Computed values

Ir was studied in GGA-PBE, where its elastic constant C44 equals 258.0 GPa, its Poisson's ratio (Hill average) equals 0.239, its longitudinal speed of sound in a polycrystal equals 5.420 km/s, its transverse speed of sound in a polycrystal equals 3.174 km/s and its elastic Debye temperature equals 429.4 K. Measurements on it find a C44 of 268.82 GPa (single crystal, 298 K), a Poisson's ratio of 0.26 (fcc, 293 K), a longitudinal speed of sound of 5.38 km/s (298 K), a transverse speed of sound of 3042 m/s (polycrystal, 293 K) and a Debye temperature of 420 K (calorimetric, fit of specific heat). Within PET-MAD-S 1.6 (machine-learned potential), CdLi₂SiSe₄ (I4̄) is found to have an elastic constant C44 of 22.92 GPa, a Poisson's ratio (Hill average) of 0.304, a longitudinal speed of sound in a polycrystal of 3.738 km/s, a transverse speed of sound in a polycrystal of 1.982 km/s and an elastic Debye temperature of 227.9 K. NbTaK₂O₆ (P4mm) was studied in vdW-DF-C09 (remark: doubtful), where its mean electron mass equals 0.39 m_e. ordered InP₀.₆As₀.₄ (Cm) (-1% [001] uniaxial strain) was studied in PET-OMAD-S (machine-learned potential), where its volume equals 26.3 Å³/atom. Co₈Nb₂TaTi (P3m1) was studied in GGA-PBE (remark: doubtful: it includes the strain energy of another functional's geometry), where its energy of formation equals -0.20 eV/atom. Within HSE06@PBE, cubic CsO4Cl (F-43m) (+1.2% biaxial strain in the (111) plane) is found to have a computed smallest direct gap of 7.178 eV. Within HSE06@PBE, Ag6GeMoS8 (Pm) is found to have a computed smallest direct gap of 1.817 eV. ordered Hf₀.₂Zr₀.₈N (I4/m) (-1% [001] uniaxial strain) was studied in GGA-PBEsol, where its density of states within about 0.2 eV of the Fermi level equals 0.312 states/eV per atom, its energy relative to the unstrained cell equals 2.375 meV/atom and its uniaxial stress, positive in tension equals -6.264 GPa. Within GGA-PBE, AlAgCaLi (F4̄3m) (external pressure of 5 GPa) is found to have a lowest optical phonon at the zone centre (negative if imaginary) of 138.5 cm⁻¹. MnMgO₃ (R3̄) was studied in SevenNet-0 (machine-learned potential) (remark: not the ground state), where its shear modulus (Hill average) equals 66.29 GPa, its Young's modulus (Hill average) equals 173.1 GPa, its elastic constant C11 equals 253.2 GPa, its elastic constant C12 equals 111.3 GPa, its elastic constant C13 equals 93.05 GPa and its elastic constant C33 equals 235.7 GPa. Fe₂CoO₄ (Fd3̄m) (external pressure of 10 GPa) was studied in DFT-LDA, where its density of states within about 0.4 eV of the Fermi level equals 0.892 states/eV per atom, its spin polarisation near the Fermi level equals -83.19 % and its largest spin moment on one atom equals 2.062 μB. Within GGA-PBEsol, ZnSiN₂ (P3m1) (-0.5% [0001] uniaxial strain) is found to have a volume of 10.4 Å³/atom. Within AM05, ZrHf₂SiO₈ (I4̄m2) is found to have a computed band gap of 4.20 eV. Within r²SCAN, Hf₂N₂S (P6₃/mmc) is found to have a volume of 14.1 Å³/atom. BaSO3 (P21/m) was studied in HSE06@PBE, where its computed smallest direct gap equals 5.839 eV. OsLiBa₂O₆ (Fm3̄m) was studied in HSE, where its largest spin moment on one atom equals 0.002 μB. Within GGA-PBE, ordered ZnS₀.₅Se₀.₅ (P3m1) (P3m1 configuration, 12% heteroatomic pairs) is found to have a density of 4.590 g/cm³, a mean distance to the nearest neighbour of 2.403 Å, a lattice constant a of 3.951 Å and a lattice constant c of 25.88 Å. Within SevenNet-0 (machine-learned potential), Cd₈S₂Se₃Te₃ (Pmm2) is found to have an energy of formation of -0.45 eV/atom. Mo₃ZrN₄ (Cmmm) was studied in PET-OMat-S (machine-learned potential), where its lowest optical phonon at the zone centre (negative if imaginary) equals -274.8 cm⁻¹. Within GGA-PBE, Ti3VSi2Ge2 (Pmmm) (at 12 GPa) is found to have a longest distance from Ti to its first shell of neighbours of 2.853 Å and a change in volume of -8.001 %. Within GGA-PBEsol, In2GaAlO6 (P-6m2) (+3.6% biaxial strain in the (0001) plane) is found to have a lowest optical phonon at the zone centre (negative if imaginary) of 89.49 cm⁻¹, a mean electronic relative permittivity of 4.393 and a long-wavelength refractive index (mean over directions) of 2.096. Within PBEsol+D3(BJ), ordered Ga₀.₅Al₀.₅As (P3m1) is found to have a volume of 22.4 Å³/atom. Within GGA-PBE, a 2D slab of Sb₂SeTe₂ is found to have an ionization energy of 5.02 eV. TiBiFe2O6 (R3) was studied in PET-OMat-S (machine-learned potential), where its lowest optical phonon at the zone centre (negative if imaginary) equals 107.6 cm⁻¹. Within GGA-PBEsol, PtCo2Si6 (Immm) is found to have a volume of 13.6 Å³/atom. InAu (Cmmm) (external pressure of 6 GPa) was studied in PW91, where its density of states within about 0.2 eV of the Fermi level equals 0.258 states/eV per atom. In₂O₃ (C2/m) (+1% [001] uniaxial strain) was studied in GGA-PBEsol, where its lattice constant a equals 12.06 Å, its lattice constant b equals 3.304 Å, its lattice constant c equals 6.933 Å, its density equals 6.952 g/cm³, its mean distance to the nearest neighbour equals 2.094 Å and its shortest distance from In to its first shell of neighbours equals 2.059 Å. As measured, unstrained In2O3 (cubic, Ia-3) has a density of 7.18 g/cm³ (298 K). GaIn₄P₃Sb₂ (R3m) was studied in GGA-PBEsol, where its energy of formation equals -0.08 eV/atom. GaVC2 (R3m) was studied in GGA-PBEsol (remark: doubtful), where its lattice constant c equals 15.52 Å and its mean distance from the Ga site to its 4 nearest neighbours equals 2.045 Å. Ga₆P₂NAs₃ (P31m) was studied in GGA-PBE, where its computed band gap equals 0.00 eV. cubic TiBaO₃ (Pm3̄m) (biaxially strained by +1% in the (001) plane) was studied in GGA-PBE (remark: without LO-TO splitting), where its top optical phonon equals 451 cm-1. When unstrained TiBaO3 (P4mm) is measured, the highest zone-centre phonon is 515 cm⁻¹ (single crystal, Raman). A sheet of PbCl2 was studied in GGA-PBE, where its electron affinity equals 4.30 eV.